Benchmark for C30H40S2 (P-1)

Volume
- experiment: 9.24 Å³/atom (293 K, diffraction)
- calculated, r2SCAN+rVV10: 8.41 Å³/atom